DFT results

| Formula | Space group | observed | Method | Mean atomic volume [Å^3/atom] |
|---|---|---|---|---|
| PrMn2As3O12 | P3 | - | r2SCAN meta-GGA | 11.2 |
| Rb2NbSCl5 | I4mm | - | r2SCANh | 28.6 |
| Y2NiSi2 | Cmcm | - | r2SCAN meta-GGA | 19.7 |
| α-quartz SiO2 | P3221 | volume 12.58 Å³/atom (diffraction) | r2SCAN+rVV10 | 12.3 |
| Lu4Fe3O12 | C2 | - | r2SCAN+U | 11.5 |
| vacancy-ordered double perovskite caesium hexachloroplumbate(IV) | - | volume 31.39 Å³/atom (diffraction) | DFT (PBE) | 35.5 |
| K2ReMnH6 | Fm-3m | - | r2SCAN meta-GGA | 11.7 |
| Pa(BH4)4 | I-42m | - | r2SCAN+rVV10 | 7.0 |
| LiSrSF | P4/nmm | - | r2SCAN meta-GGA | 17.5 |
| CsKCl | P4/nmm | - | r2SCAN+rVV10 | 51.5 |
| NaBe2AlO4 | P-3m1 | - | r2SCAN meta-GGA | 8.2 |
| KAgSe | P4/nmm | volume 25.84 Å³/atom (diffraction) | r2SCAN meta-GGA | 26.0 |